Computed values

At the r2SCAN level, Mo3Ir [Pm-3n] (-1.5% biaxial strain in the (110) plane) shows a calculated Eg of 0.00 eV. Measurements on unstrained Mo3Ir (Pm-3n) find a band gap of 0 eV (a metal, no gap).

At the MACE-MPA-0 (machine-learned potential) level, orthorhombic AlSi2Se6 [C222, No. 21] (remark: doubtful: it relaxed to a cell whose proportions differ from the given one's by over 8%) shows a volume per atom of 34.7 Å³ per atom.

At the PBE+D3(BJ) level, Mg2ZnCl6 [C2/m] shows an εs of 6.5.

According to PBEsol, rhombohedral MgCdZn2O4 [R3m, No. 160] has a volume per atom of 12.8 Å³ per atom.

At the rVV10 level, hexagonal BN [P6_3/mmc, No. 194] (biaxial ε∥ = +1%, (0001) plane) shows an electron effective mass m* of 0.56 m0.

According to LDA, AlBP2 [C2/m] has an average DOS within approximately ±0.4 eV of the Fermi level of 0.086 states/eV per atom.

At the PBE level, BiSbO2Te2 [Cmmm] (at 6 GPa) shows a cell length a of 7.242 angstrom, a cell parameter along the b axis of 11.56 angstrom, a c-axis length of 3.251 angstrom, a ρ_calc of 7.539 g/cm^3, an average nearest-neighbor distance ⟨dNN⟩ of 2.417 angstrom and a shortest O–neighbor distance in the first coordination shell of 2.120 angstrom.

At the EAM (force field) level, Cu3Au-type PdAu3 (-3% [001] uniaxial strain) shows a volume per atom of 16.4 Å³ per atom.

At the PBE level, cubic BaF2 shows an εs of 8.8. When it is measured, the static permittivity is 7.36 (at 300 K, by the method of substitution, on single crystals).

According to GFN1-xTB (tight binding), hexagonal NbWMo2Se8 [P-6m2, No. 187] (-0.75% [1-100] uniaxial strain) (remark: doubtful: it relaxed to a cell whose proportions differ from the given one's by over 8%) has an average DOS within approximately ±0.4 eV of the Fermi level of 0.341 states/eV per atom, an E(ε) − E(0) of 0.388 meV/atom and a σ (uniaxial, tension positive) of -0.952 GPa.

At the r2SCAN level, tetragonal GeBiSbSe4 [I-4m2, No. 119] (at 4.5 GPa) shows a volume per atom of 25.2 Å³ per atom.

At the MACE-MPA-0 (machine-learned potential) level, monoclinic Pd2HgAg [C2/m, No. 12] (biaxial ε∥ = +2%, (010) plane) shows a volume per atom of 17.7 Å³ per atom.

According to SevenNet-l3i5 (machine-learned potential), orthorhombic Pd3Au3Sn2 [Pmm2, No. 25] has a shear modulus (VRH average) of 13.51 GPa, a polycrystalline Young's modulus (Hill) of 38.98 GPa, a Hill-averaged Poisson ratio of 0.443, a polycrystalline longitudinal sound velocity of 3.156 km s⁻¹, a transverse elastic wave velocity in the polycrystal of 1.010 km s⁻¹ and a θD from the mean sound velocity of 130.7 K.

At the PBEsol level, rhombohedral Sc2GaAlO6 [R3, No. 146] shows a calculated Eg of 4.41 eV.

At the r2SCAN level, trigonal Li2ThN2 [P-3, No. 147] (at 6 GPa) shows a cell length a of 6.323 angstrom, a c-axis length of 5.390 angstrom, a ρ_calc of 7.314 g/cm^3 and an average nearest-neighbor distance ⟨dNN⟩ of 2.060 angstrom. In experiments on Li2ThN2 (P-3) at ambient pressure, a = 6.398, c = 5.547 Å (diffraction) and the density is 6.98 g/cm³ (X-ray density).

According to PBEsol, cubic LiSrHfBiO6 [F-43m, No. 216] (remark: without LO-TO splitting) has a highest optical phonon frequency at Γ of 831 1/cm.

At the PET-OMAD-S+D3(BJ) (machine-learned potential) level, orthorhombic HfZr3O8 [Pmm2, No. 25] (+1.2% [001] uniaxial strain) shows an E(ε) − E(0) of 1.552 meV/atom and a σ (uniaxial, tension positive) of 3.623 GPa.

At the PBEsol level, tetragonal TiMoIr3Co3 [P-4m2, No. 115] (biaxial ε∥ = +1%, (001) plane) shows an εzz (z normal to the (001) plane) of -0.896 %.

According to PBEsol, rhombohedral GaAlAsSb [R3m, No. 160] has a hole eff. mass (directional harmonic avg.) of 0.110 m0.

According to LDA, cubic Sr2FeI6 [Fm-3m, No. 225] has a volume per atom of 31.4 Å³ per atom.

At the r2SCAN level, Sn2Ge2Se3Te [P4/mmm] (at 0.5 GPa) shows a cell length a of 5.894 angstrom, a c-axis length of 5.954 angstrom, a ρ_calc of 5.999 g/cm^3, an average nearest-neighbor distance ⟨dNN⟩ of 2.947 angstrom, a shortest Se–neighbor distance in the first coordination shell of 2.947 angstrom and a distance from selenium to the furthest atom in its first coordination sphere of 2.977 angstrom.

At the LDA level, a 2D form of TiSnSe4 (remark: doubtful) shows an average DOS within approximately ±0.2 eV of the Fermi level of 0.219 states/eV per atom.

According to PBE, orthorhombic GaAlPBi [Pmm2, No. 25] has a lowest zone-center optical phonon frequency (negative if imaginary) of 59.91 1/cm.

At the GW (G0W0 from PBE) level, tetragonal Hf3ZrO8 [P-4m2, No. 115] ((001) in-plane biaxial strain of +2.4%, no out-of-plane cell relaxation) shows a calculated minimum vertical band gap of 5.629 eV.